Computed values

compound  symmetry  case  functional  remark  result  experiment
trigonal HfTiCN  P3m1  -  DFT-r2SCAN  -  average DOS within approximately ±0.4 eV of the Fermi level 0.334 states/eV per atom  -
HfTiMo2CN3  P3m1  1 + 1 superlattice  DFT-r2SCAN  doubtful  average DOS within approximately ±0.4 eV of the Fermi level 0.620 states/eV per atom  -
fcc Ir  Fm-3m  -  DFT-PBEsol  -  average DOS within approximately ±0.4 eV of the Fermi level 0.932 states/eV per atom; direction-averaged ω_p 10.69 eV; ρ_0λ averaged over transport directions 3.678 10⁻¹⁶ Ω m²  Ir (Fm-3m): product of resistivity and mean free path = 3.8 10⁻¹⁶ Ω m² (film, 295 K, by Fuchs' model, Fuchs-Sondheimer fit of resistivity against thickness)
monoclinic RuPtNi2Si2Ge2  Pm  superlattice with a 1 + 1 repeat  DFT-PBEsol  doubtful: the average over energy may be far from the value at the Fermi level itself, and can even change the other way  average DOS within approximately ±0.4 eV of the Fermi level 0.351 states/eV per atom  -
SnGe  R-3m  -  DFT-PBEsol  -  average DOS within approximately ±0.4 eV of the Fermi level 0.190 states/eV per atom  -
hexagonal NiFe  P-6m2  -  DFT-r2SCAN  -  average DOS within approximately ±0.4 eV of the Fermi level 0.777 states/eV per atom; spin polarisation of the electronic states near the Fermi level -65.81 %; maximum local spin moment 2.774 μB  NiFe (alloy, Fm-3m): ordered moment = 2.6 μB (for Fe, neutron diffuse scattering)
monoclinic Si3GeSn2  Cm  -  WC  -  average DOS within approximately ±0.4 eV of the Fermi level 0.131 states/eV per atom  -
orthorhombic FeCoPdNi  Pmmm  -  DFT-PBEsol  -  average DOS within approximately ±0.4 eV of the Fermi level 0.822 states/eV per atom; spin polarisation of the electronic states near the Fermi level -53.20 %; maximum local spin moment 2.851 μB  -